Computed values

Formula & Symmetry & System & measured & Theory & Remark & Result \\
\hline
delta-GaSe & - & uniaxial [11-20] strain of +1% & GaSe (P63mc): band gap = 2.3 eV (film, 3 layers, 77 K, scanning tunnelling spectroscopy) & GW (G0W0 from PBEsol) & - & calculated smallest direct gap 1.779 eV \\
NiPt & #123 & using the RuPt cell parameters & unstrained Pt0.5Ni0.5 (alloy, disordered fcc, Fm-3m): band gap = 0 eV (a metal, no gap) & HSE06 & - & calculated band gap 0.00 eV \\
CaPd2Al & #59 & - & - & PBEsol & - & phonon-limited resistivity at 300 K 9.7 μΩ cm \\
LaAg2GeSi & #107 & - & - & SevenNet-l3i5 (machine-learned potential) & - & volume 20.7 Å³/atom \\
ordered CuGaSeTe0.5S0.5 & #5 & - & - & PET-MAD-S 1.6 (machine-learned potential) & - & bulk modulus 63 GPa \\
ordered Sr0.8Ca0.2S & #139 & - & - & r²SCAN & doubtful & mean electron effective mass 0.42 m_e \\
Al3BP3Sb & Amm2 & - & - & r²SCAN & - & hole mass (harmonic mean over directions) 0.283 m_e \\
Sr2NaLaIr & #123 & using the Sr2CaLaIr cell parameters & - & r²SCAN & - & resistivity times mean free path, ρλ (along c) 30.10 10⁻¹⁶ Ω m² \\